Formula & Symmetry & Case & Functional & Remark & Result & lab value \\
\hline
Hg5S3Te2 & I4/mmm & - & PET-OMat-S (machine-learned potential) & - & formation enthalpy 0.0 eV per atom & - \\
Mo2Se3Te & P3m1 & - & vdW-DF-C09 & - & calculated minimum direct band gap 1.063 eV & Mo2Se3Te (alloy, P63/mmc): optical gap 1.42 eV (1 layer, photoluminescence peak) \\
VHI & P63/mmc & - & MACE-MPA-0 (machine-learned potential) & - & mean atomic volume 24 Å3/atom & - \\
Y2FeO4 & I4/mmm & P = 4 GPa & PBEsol & - & mean atomic volume 12 Å3/atom & - \\
Pt5NiGe3Si & Amm2 & - & PBEsol & - & mean atomic volume 15 Å3/atom & - \\
YTaO4 & Cmmm & - & PBEsol & - & formation enthalpy -3.2 eV per atom & YTaO4 (M' monoclinic, P2/c): formation enthalpy -2067 kJ/mol (powder, 298 K, oxide melt solution calorimetry with literature oxide enthalpies) \\
ordered Hf0.5Zr0.5O2 & Cmmm & - & PBEsol & - & bulk modulus B 216 GPa & - \\
CuInO2 & P3m1 & +1% uniaxial strain along [0001] & PBEsol & - & mean atomic volume 14 Å3/atom & unstrained CuInO2 (R-3m): volume 13.60 Å³/atom (diffraction) \\
L12 trinickel silicide & - & +3.6% isotropic strain within the (111) plane & PET-OMat-S (machine-learned potential) & without LO-TO splitting & top zone-centre optical mode 305 1/cm & - \\
Mn2PI & R-3m & in the Mn2PBr lattice & PBEsol & - & density of states within about 0.2 eV of the Fermi energy 0.905 states/eV per atom; average electron speed at the Fermi level 2.245 10⁵ m/s; spin polarisation in the vicinity of the Fermi level -39.70 %; maximum spin magnetic moment on a single atom 2.268 Bohr magnetons & - \\
TaW2Mo2C5 & P3m1 & ordered, space group P3m1, 17% unlike pairs & r2SCAN & - & density of states within about 0.4 eV of the Fermi energy 0.276 states/eV per atom; configurational energy relative to the ordered P3m1 structure containing 7% unlike pairs 0.107 meV/atom & - \\
lithium metasilicate (Li2SiO3) & Cmc21 & -3.6% biaxial strain parallel to (001), zero out-of-plane strain & rigid-ion Morse (force field) & - & energy difference ΔE with respect to the unstrained lattice 20.33 meV/atom; direction-averaged in-plane stress σ_ip (positive for tension) -10.31 GPa & - \\
Ba2TiSnO6 & P4/mmm & - & LDA & doubtful & hole effective mass (harmonic mean over directions) 1.124 mₑ & - \\
cubic BaTiO3 & Pm-3m & - & GLLB-SC & doubtful & hole effective mass (harmonic mean over directions) 1.357 mₑ & - \\
Janus SnSSe & P3m1 & - & B3PW91 & - & calculated bandgap 1.8 eV & SnSSe (alloy, P-3m1): band gap 1.59 eV (nanostructure, diffuse reflectance) \\
B2 ZrPd & - & - & PET-OMat-S (machine-learned potential) & - & mean atomic volume 19 Å3/atom & - \\